According to SevenNet-l3i5 (machine-learned potential), calcium bismuth tantalate (I4/mmm) has an E_f of -2.35 eV/atom.
At the rev-vdW-DF2 level, L12 YPt3 (Pm-3m) shows a mean atomic volume of 17.3 Å³ per atom. As measured, YPt3 (Pm-3m) has a volume of 16.84 Å³/atom (diffraction).